{"compound": "chalcopyrite AGS", "space_group": "I-42d, no. 122", "method": "r²SCAN", "E_form [eV atom⁻¹]": -0.63, "measured": "formation enthalpy = -302.8 kJ/mol (298 K, EMF)"}
{"compound": "Heusler InTiNi2", "method": "r²SCAN+rVV10", "volume [Å^3/atom]": 13.8}
{"compound": "AgPdI3O9", "space_group": "P-1, no. 2", "method": "vdW-DF3-opt2", "lattice parameter a [angstrom]": 7.205, "unit-cell parameter b [angstrom]": 7.986, "cell parameter along the c axis [angstrom]": 8.490, "α [deg]": 63.46, "β angle [deg]": 76.54, "interaxial angle gamma [deg]": 82.72}
{"compound": "A15 niobium stannide", "space_group": "Pm-3n, no. 223", "method": "PBE+D3", "net spin moment [Bohr magnetons per atom]": 0.00}
{"compound": "Fe2CoGa", "space_group": "F-43m", "method": "GGA-PBE", "E_form [eV atom⁻¹]": -0.14}
{"compound": "HgTe", "space_group": "F-43m", "method": "LAK", "lattice parameter a [angstrom]": 6.718, "measured": "a = 6.46 Å (sphalerite, 298 K)"}
{"compound": "BiAgP2Se6", "space_group": "R-3, no. 148", "method": "OFR2", "lattice parameter a [angstrom]": 6.632, "cell parameter along the c axis [angstrom]": 40.251, "measured": "a = 6.644, c = 39.636 Å (powder X-ray diffraction)"}
{"compound": "sillenite TiBi12O20", "method": "PBE0", "computed electronic band gap [eV]": 4.33, "measured": "band gap = 3.1 eV (optical absorption edge)"}
{"compound": "vacancy-ordered double perovskite cesium hexaiodostannate(IV)", "system": "structure relaxed with r2SCAN+rVV10", "method": "G0W0 from r²SCAN", "computed electronic band gap [eV]": 1.55}
{"compound": "hydrated lime (Ca(OH)2)", "space_group": "P-3m1, no. 164", "method": "BLYP", "modulus of elasticity in shear (isotropic) [GPa]": 14.4, "effective isotropic Young modulus Y [GPa]": 35.2, "ν (polycrystalline)": 0.225, "elastic stiffness constant C11 [GPa]": 91.4, "elastic stiffness constant C12 [GPa]": 26.4, "elastic stiffness constant C13 [GPa]": 2.5, "measured": "shear modulus = 20.9 GPa (single crystal, Brillouin scattering), Young's modulus = 51.4 GPa (single crystal, Brillouin scattering), Poisson's ratio = 0.23 (single crystal, Brillouin scattering), C11 = 102 GPa (single crystal, Brillouin scattering), C12 = 32 GPa (portlandite, single crystal, Brillouin spectroscopy), C13 = 8.4 GPa (portlandite, single crystal, Brillouin spectroscopy)"}
{"compound": "aluminium tungstate (Al2W3O12)", "space_group": "Pbcn, no. 60", "method": "HSE06", "computed electronic band gap [eV]": 6.19}
{"compound": "lithium trihydrogen selenite (Li(H2SeO3)(HSeO3))", "space_group": "Pc, no. 7", "method": "B3LYP", "remark": "it relaxed far from the starting structure", "volume [Å^3/atom]": 12.5, "measured": "volume = 10.82 Å³/atom (diffraction)"}
{"compound": "zirconium dodecaboride (ZrB12)", "space_group": "Fm-3m, no. 225", "method": "r²SCAN0", "lattice parameter a [angstrom]": 7.365, "measured": "a = 7.408 Å"}
{"compound": "ilmenite nickel titanium oxide", "space_group": "R-3, no. 148", "method": "LDA", "E_form [eV atom⁻¹]": -2.35, "measured": "formation enthalpy = -1202 kJ/mol (298 K, Kubaschewski's thermochemical tables)"}
{"compound": "Nb2Cs3AsSe11", "space_group": "Cc, no. 9", "system": "structure relaxed with r2SCAN+rVV10", "method": "G0W0 from r²SCAN", "computed minimum direct band gap [eV]": 2.50}
{"compound": "bismuth manganese trioxide (BiMnO3)", "space_group": "C2/c, no. 15", "method": "r²SCAN+D4", "spin magnetic moment μ_S on the manganese atom [μB]": 3.80, "measured": "BiMnO3 (monoclinic perovskite, C2): ordered moment = 3.2 μB (for Mn, 20 K, neutron powder diffraction)"}
{"compound": "stephanite (Ag5SbS4)", "system": "structure relaxed at the r²SCAN level", "method": "r²SCAN with independent particles and HSE06's gap, where absorption reaches 1 per μm", "computed optical bandgap [eV]": 1.75, "measured": "band gap = 1.62 eV (stephanite, powder, diffuse reflectance spectroscopy)"}
{"compound": "potassium fluoride (KF)", "space_group": "Fm-3m, no. 225", "system": "structure relaxed at the r²SCAN level", "method": "r²SCAN with independent particles and HSE06's gap, at 589 nm", "refractive index n": 1.40, "birefringence δ": 0.000, "measured": "refractive index = 1.352 (cubic)"}
{"compound": "rocksalt europium(II) selenide", "method": "PBE0", "highest Γ-point phonon frequency including LO-TO splitting [cm-1]": 176, "LO(Γ) frequency [cm-1]": 176, "measured": "zone-centre LO phonon = 189 cm⁻¹ (cubic, 2 K, IR measurement)"}
{"compound": "orthorhombic potassium tetrathioantimonate", "method": "revPBE", "remark": "the highest of several in any direction", "LO(Γ) frequency [cm-1]": 369}
{"compound": "anatase TiO2", "space_group": "I41/amd", "method": "r²SCAN", "highest Γ-point phonon frequency including LO-TO splitting [cm-1]": 860}
{"compound": "Au2V", "space_group": "Cmcm, no. 63", "method": "BLYP", "remark": "in its own antiferromagnetic order", "net spin moment [Bohr magnetons per atom]": 0.00}
{"compound": "zirconium tin carbide MAX phase", "method": "r²SCAN+D3", "E_form [eV atom⁻¹]": -0.91}
{"compound": "KCu3S2", "space_group": "C2/m", "method": "BLYP", "remark": "it relaxed far from the starting structure", "computed electronic band gap [eV]": 0.12, "measured": "band gap = 1.46 eV (powder, UV-vis absorption)"}
{"compound": "monoclinic nickel diphosphide", "method": "rev-vdW-DF2", "volume [Å^3/atom]": 14.7, "measured": "volume = 14.50 Å³/atom (diffraction)"}
{"compound": "ZnLa2BaO5", "space_group": "I4/mcm, no. 140", "method": "r²SCAN", "volume [Å^3/atom]": 15.3, "measured": "volume = 15.38 Å³/atom (diffraction)"}
{"compound": "D03 GaFe3", "method": "AM05", "elastic stiffness constant C33 [GPa]": 246, "elastic stiffness constant C44 [GPa]": 158, "elastic stiffness constant C66 [GPa]": 158}
{"compound": "Pd2MnSn", "space_group": "Fm-3m", "method": "RPBE", "E_form [eV atom⁻¹]": -0.42}
{"compound": "Na2MoO4", "space_group": "Fd-3m", "method": "vdW-DF3-opt2", "volume [Å^3/atom]": 13.4, "measured": "volume = 13.50 Å³/atom (298 K, diffraction)"}
{"compound": "MnSiO3", "space_group": "P21/c", "method": "AM05", "elastic stiffness constant C33 [GPa]": 228, "elastic stiffness constant C44 [GPa]": 46.6, "elastic stiffness constant C66 [GPa]": 23.8}
{"compound": "chalcopyrite cadmium tin diarsenide", "method": "B3LYP", "Debye temperature T_D [K]": 229, "measured": "Debye temperature = 228 K (chalcopyrite, ceramic, calorimetric, heat capacity)"}
{"compound": "Au3Tm", "space_group": "Pmmn, no. 59", "method": "SCAN", "lattice parameter a [angstrom]": 4.950, "unit-cell parameter b [angstrom]": 5.983, "cell parameter along the c axis [angstrom]": 5.044, "measured": "a = 5.068, b = 6.03, c = 4.93 Å (diffraction, on the paper's own axes)"}